Cs2SnBr2I4 [Imm2], +1.6% uniaxial strain along [001] | PBE | calculated E_gap: 0.51 eV [measured: Cs2SnBr2I4 (alloy, Fm-3m): band gap 1.4 eV (film, from diffuse reflectance spectra)]
HfAl [P4/mmm], on the lattice of TiAl | r2SCAN | mean NN distance: 2.815 Å | mean bond length between the Hf site and its 12 nearest neighbours: 2.832 Å
Mg3CdS4 [P-43m], -3% biaxial strain in the (111) plane | GLLB-SC | mh* (harmonic average over directions): 0.700 m0
BaCaCr2O6 [P4/mmm], -3% biaxial strain in the (001) plane | PBE+U (remark: not the ground state; doubtful) | maximum site-projected spin moment: 2.080 Bohr magnetons